Crystal, Symmetry, observed, Method, Remark, Result
CsRbAuP, P21/m, -, HSE06, -, calculated min. direct gap 1.40 eV; calculated band gap with SOC 1.26 eV; calculated spin-orbit-corrected direct band-gap energy 1.33 eV
orthorhombic Hg2RbBSe4, No. 23, -, r²SCAN+rVV10, -, calculated min. direct gap 0.98 eV; calculated band gap with SOC 0.82 eV
Rb2(HTe)(SeH), Pm, -, r²SCAN+rVV10, -, calculated min. direct gap 2.98 eV; calculated band gap with SOC 2.78 eV
triclinic Cd3Ir2H12, No. 1, -, HSE06, -, calculated min. direct gap 4.19 eV; calculated band gap with SOC 3.55 eV; calculated spin-orbit-corrected direct band-gap energy 4.15 eV
monoclinic TiBaS3, No. 9, "TiBaS3 (hexagonal room-temperature phase, P63cm): band gap = 0.3 eV (300 K, scanning tunnelling spectroscopy); TiBaS3 (quasi-1D hexagonal, P63cm): band gap = 0.35 eV (polarised infrared transmission)", HSE06, -, calculated min. direct gap 1.19 eV; calculated band gap with SOC 1.19 eV
C12H10O4PbS2, C2/c, -, HSE06, -, calculated min. direct gap 2.53 eV; calculated band gap with SOC 2.49 eV; calculated spin-orbit-corrected direct band-gap energy 2.51 eV
RbFeCr2O8, Pnma, -, r²SCAN+U, -, calculated min. direct gap 2.43 eV
monoclinic FeNaRb2O4, No. 5, -, HSE06, -, calculated min. direct gap 2.25 eV
monoclinic CuAg3F6, No. 14, -, HSE06, -, calculated min. direct gap 1.63 eV
monoclinic Ti3MgLa2Sr2O12, No. 14, -, HSE06, -, calculated min. direct gap 3.29 eV; calculated band gap with SOC 3.28 eV
CoCO3, Pnma, -, HSE06, -, calculated min. direct gap 4.78 eV
trigonal Fe2TlBr6Cl2, No. 147, -, HSE06, -, calculated min. direct gap 1.75 eV; calculated band gap with SOC 0.78 eV
orthorhombic ZnTbCsS3, No. 63, -, HSE06, 4f levels left out, calculated min. direct gap 3.64 eV
Na2Ge2Se5, Pna21, -, HSE06, -, calculated min. direct gap 2.43 eV; calculated band gap with SOC 2.41 eV
monoclinic PbCaK2Br6, No. 14, -, r²SCAN+rVV10, -, calculated min. direct gap 4.36 eV; calculated band gap with SOC 3.42 eV
ScPuO5, C2/c, -, r²SCAN+U, -, calculated min. direct gap 1.89 eV; calculated band gap with SOC 1.46 eV
monoclinic Pu2LaRb3S6, No. 12, -, HSE06, -, calculated min. direct gap 2.53 eV
NbO2F, Ima2, "NbO2F (ReO3 type, Pm-3m): optical gap = 3.1 eV (diffuse reflectance); NbO2F (alloy, Pm-3m): band gap = 3.2 eV", HSE06, -, calculated min. direct gap 3.74 eV; calculated band gap with SOC 3.73 eV
cubic N2H8PtCl6, No. 225, -, HSE06, -, calculated min. direct gap 3.02 eV; calculated band gap with SOC 2.91 eV; calculated spin-orbit-corrected direct band-gap energy 2.91 eV
KGeH, P21/m, -, HSE06, -, calculated min. direct gap 1.08 eV; calculated band gap with SOC 1.06 eV
monoclinic SnCuYSe3, No. 11, -, HSE06, -, calculated min. direct gap 1.84 eV; calculated band gap with SOC 1.66 eV; calculated spin-orbit-corrected direct band-gap energy 1.82 eV
C4H9N9O5, P-1, -, HSE06, -, calculated min. direct gap 2.66 eV; calculated band gap with SOC 2.66 eV
trigonal MnCaSe2, No. 164, -, HSE06, -, calculated min. direct gap 2.80 eV
monoclinic CuZrF6·4H2O, No. 14, -, HSE06, -, calculated min. direct gap 4.98 eV
monoclinic Re6Cs4S13, No. 15, -, HSE06, -, calculated min. direct gap 2.20 eV; calculated band gap with SOC 2.13 eV; calculated spin-orbit-corrected direct band-gap energy 2.13 eV
monoclinic OsTl3Cl7, No. 8, -, HSE06, -, calculated min. direct gap 1.38 eV
triclinic C18H15Cl2NO3, No. 2, -, r²SCAN+rVV10, -, calculated min. direct gap 2.63 eV
TlFeCl5, P-1, -, HSE06, -, calculated min. direct gap 2.94 eV; calculated band gap with SOC 2.76 eV
orthorhombic PuI3, No. 63, -, HSE06, -, calculated min. direct gap 1.99 eV
tetragonal BiAlNi2Hf2, No. 122, -, HSE06, -, calculated min. direct gap 0.52 eV; calculated band gap with SOC 0.48 eV; calculated spin-orbit-corrected direct band-gap energy 0.48 eV
PmPuO4, R-3m, -, r²SCAN+U, 4f levels left out, calculated min. direct gap 1.56 eV; calculated band gap with SOC 1.18 eV
triclinic CuPbAsO4, No. 2, -, HSE06, -, calculated min. direct gap 3.41 eV; calculated band gap with SOC 3.07 eV; calculated spin-orbit-corrected direct band-gap energy 3.19 eV